Computed values

Within PET-MAD-S 1.6 (machine-learned potential), MgZn$_2$O$_3$ in P3m1 (biaxially strained by +0.75% in the (0001) plane) is found to have a strain energy of 1.090 meV per atom and an average in-plane stress (σ$_{xx}$ + σ$_{yy}$)/2 (tensile > 0) of 1.950 GPa.
Within rev-vdW-DF2, GeBi$_2$Sb$_2$Te$_7$ in P3m1 is found to have a volume per atom of 32.5 Å³/atom.
Au2In in P63/mmc was studied in DFT-PBE, where its density of electronic states g(E) within roughly 0.2 eV on either side of the Fermi level equals 0.236 states/eV per atom.
NbVWS$_8$ in Cm was studied in DFT-PBEsol, where its density equals 3.298 g cm⁻³, its average distance from each atom to its closest neighbor equals 2.189 Å, its unit-cell edge length a equals 22.51 Å, its cell parameter along the b axis equals 4.470 Å, its lattice parameter c equals 5.847 Å and its cell angle beta (conventional cell) equals 90.26 degrees.
MnGa$_2$SiO$_6$ in P$\bar{6}$m2 was studied in DFT-PBEsol, where its density equals 5.053 g cm⁻³, its average distance from each atom to its closest neighbor equals 1.847 Å, its unit-cell edge length a equals 3.157 Å, its lattice parameter c equals 12.12 Å and its mean distance between the silicon site and the 5 closest atoms equals 1.777 Å.
GeS$_2$ (germanium disulfide) in Ibam was studied in rVV10, where its m$_e$* equals 0.59 mₑ.
Ca$_5$Bi$_3$ in P6$_3$/mcm was studied in PET-OMAD-S (machine-learned potential), where its incompressibility equals 34 GPa.
AsI$_3$ (arsenic triiodide) in R$\bar{3}$ (pressure: 2 GPa) was studied in SevenNet-0+D3(BJ) (machine-learned potential) (remark: without LO-TO splitting), where its ω$_{max}$(Γ) equals 187 cm-1. In the lab, AsI3 (R-3) at ambient pressure shows a highest zone-centre phonon of 216 cm⁻¹ (solid-state vibrational spectra).
Nb2SiN in P4/mmm (+0.75% shear strain between [110] and [001]) was studied in DFT (r2SCAN), where its density of electronic states g(E) within roughly 0.2 eV on either side of the Fermi level equals 0.576 states/eV per atom, its mean magnitude of the group velocity on the Fermi surface equals 5.831 10⁵ m/s, its strain energy equals 0.190 meV per atom and its shear stress equals 0.573 GPa.
AlCu in Pm-3m was studied in SevenNet-l3i5 (machine-learned potential), where its volume per atom equals 13.3 Å³/atom. Measurements on AlCu (C2/m) find a volume of 14.03 Å³/atom (diffraction).
Sr$_2$FeOsO$_6$ in Fm$\bar{3}$m (biaxially strained by -1.5% in the (111) plane) was studied in DFT-PBE, where its unit-cell edge length a equals 7.897 Å, its density equals 6.981 g cm⁻³, its average distance from each atom to its closest neighbor equals 2.113 Å, its shortest Sr–X distance (X in the first shell) equals 2.765 Å and its distance from strontium to the furthest atom in its first coordination sphere equals 2.826 Å.
Within DFT-PBEsol, Cs2TiF6 in P-3m1 is found to have a density of 4.339 g cm⁻³, an average distance from each atom to its closest neighbor of 2.153 Å, a unit-cell edge length a of 6.150 Å, a lattice parameter c of 4.996 Å and a mean distance between the titanium site and the 6 closest atoms of 1.878 Å. In the lab, Cs2TiF6 (P-3m1) shows a density of 4.1 g/cm³ and a = 6.213, c = 5.004 Å (295 K, X-ray diffraction).
A sheet of TiSe2 was studied in DFT (r2SCAN) (remark: without LO-TO splitting), where its ω$_{max}$(Γ) equals 313 cm-1.
Within rSCAN, PdAuSn8 in C222 is found to have a density of electronic states g(E) within roughly 0.2 eV on either side of the Fermi level of 0.364 states/eV per atom.
Within DFT-PBE, Hg6S3Te2Se in P31m is found to have a formation energy per atom of -0.13 eV atom⁻¹.
Within DFT-PBE, TaAs in P-6m2 (+1.5% biaxial strain in the (0001) plane) is found to have a unit-cell edge length a of 3.468 Å, a lattice parameter c of 3.445 Å, a density of 11.84 g cm⁻³, an average distance from each atom to its closest neighbor of 2.641 Å, a shortest Ta–X distance (X in the first shell) of 2.641 Å and a distance from tantalum to the furthest atom in its first coordination sphere of 2.641 Å.
Within WC, CaRuO$_2$Te in P4/mmm is found to have a density of electronic states g(E) within roughly 0.2 eV on either side of the Fermi level of 0.634 states/eV per atom.
Within HSE06@PBE, ZnCd$_3$S$_4$ in Cm (uniaxial strain ε = +2% along [001]) is found to have a computed E$_g$ (direct) of 2.237 eV.
Within hybrid DFT (HSE06), a sheet of As2Te3 (-0.75% uniaxial strain along a shortest lattice vector) is found to have an EA of 3.88 eV.
Within PBE0@PBE, W$_2$S$_3$Se in P3m1 is found to have a computed E$_g$ (direct) of 2.606 eV.
Hf$_3$VO$_8$ in Pmm2 was studied in DFT (LDA), where its magnetization M equals 0.08 μ_B/atom.
Within DFT-PBE, tetragonal lead titanate ((100) plane strained biaxially by +2.4%, remaining dimensions unchanged) is found to have an average distance from each atom to its closest neighbor of 1.993 Å, a shortest Pb–X distance (X in the first shell) of 2.475 Å and a distance from lead to the furthest atom in its first coordination sphere of 2.490 Å.
Cd$_4$ZnHgTe$_6$ in Pm (uniaxial strain ε = +1.5% along [010]) was studied in DFT (r2SCAN), where its volume per atom equals 34.3 Å³/atom.
inverse spinel magnesium gallate in Imma (uniaxial strain ε = -2.4% along [010]) was studied in DFT-PBE, where its m$_e$* equals 0.25 mₑ.
InGaAlP$_3$ in P3m1 was studied in HSE06@PBE, where its computed E$_g$ (direct) equals 1.945 eV.
rock salt hafnium nitride (pressure: 2 GPa) was studied in DFT-PBEsol, where its volume per atom equals 11.3 Å³/atom. In the lab, HfN (Fm-3m) at ambient pressure shows a volume of 11.53 Å³/atom (diffraction).
Within DFT-PBEsol, Na2CaZrO4 in P-1 (remark: doubtful) is found to have a m$_e$* of 1.34 mₑ.
Ti$_3$Nb$_2$Cr$_3$N$_8$ in Pm ((010) plane strained biaxially by +3.6%, remaining dimensions unchanged) was studied in DFT-PBEsol, where its density of electronic states g(E) within roughly 0.4 eV on either side of the Fermi level equals 0.451 states/eV per atom, its near-E$_F$ spin polarization equals 0.74 %, its largest single-site spin moment (m$_{max}$) equals 2.050 Bohr magnetons, its strain energy equals 45.23 meV per atom and its average in-plane stress (σ$_{xx}$ + σ$_{yy}$)/2 (tensile > 0) equals 19.82 GPa.
ZnO (zinc oxide) was studied in HSE06@PBE, where its computed bandgap energy equals 2.52 eV. When it is measured, the band gap is 3.3 eV (hexagonal).
Within DFT (LDA), Pb$_2$Hg$_3$S$_5$ in I$\bar{4}$m2 is found to have a volume per atom of 27.8 Å³/atom.
Ru$_3$Ga$_4$ in C2/m was studied in DFT-PBEsol, where its incompressibility equals 137 GPa.
Mg2VO4 in Fd-3m (spins ferromagnetic) was studied in DFT-PBEsol, where its near-E$_F$ spin polarization equals 99.86 % and its largest single-site spin moment (m$_{max}$) equals 0.943 Bohr magnetons.